DFT results

Formula, Space group, System, experimental value, Functional, Result
Zn₂Au₂Ba₃P₄, P-3m1, -1% isotropic strain within the (0001) plane, -, r²SCAN, strain along the (0001) plane normal 0.796 %
NiCo₃Zr₂, R-3m, -, -, r²SCAN, calculated band gap Eg 0.00 eV
Na₂O, Fd-3m, -, -, r2SCAN0, calculated lowest direct band-gap energy E_dir 3.212 eV
Al₂TaTi₃C₂, P3m1, +1.5% isotropic strain within the (10-10) plane, -, WC, density of electronic states g(E) within roughly 0.2 eV on either side of the Fermi level 0.372 states/eV per atom
Ga₂AlCu₄BS₈, C2, -1.5% isotropic strain within the (001) plane, -, r²SCAN, mean biaxial stress (tension positive) -2.750 GPa
CdAg₂GeS₃Te, Pc, -, -, HSE, mass per unit volume 5.098 g/cm³; mean distance to the closest neighbouring atom 2.391 Å; cell parameter a 6.979 Å; length of lattice vector b 8.467 Å; lattice parameter c 8.499 Å; lattice parameter β (conventional cell) 125.9 deg
PbInPt₁₀, Pmmm, -, -, HISS, density of electronic states g(E) within roughly 0.4 eV on either side of the Fermi level 0.510 states/eV per atom
GaS, R-3m, +1% biaxial strain in the (10-10) plane, -, vdW-DF, electron band mass 0.21 m₀
Ga2TeSe, P63mc, +0.8% biaxial strain in the (0001) plane, -, r2SCAN+D3(BJ), cell parameter a 3.949 Å; lattice parameter c 16.45 Å; mass per unit volume 5.173 g/cm³; mean distance to the closest neighbouring atom 2.501 Å; minimum first-shell coordination distance d_min of Te 2.627 Å; longest Te–neighbour distance in the first coordination sphere 2.627 Å
ordered W₀.₅Mo₀.₅Se₂, Cmm2, -, "W0.5Mo0.5Se2 (alloy, P63/mmc): smallest direct gap = 1.6 eV (80 K, reflectance)", N12-SX, calculated lowest direct band-gap energy E_dir 1.907 eV
GaNi₉Sc₂, P4/mmm, -, -, r²SCAN, net magnetization 0.17 μB/atom
Ni₄Y₃Ge₄, Immm, -, -, HSE, density of electronic states g(E) within roughly 0.4 eV on either side of the Fermi level 0.356 states/eV per atom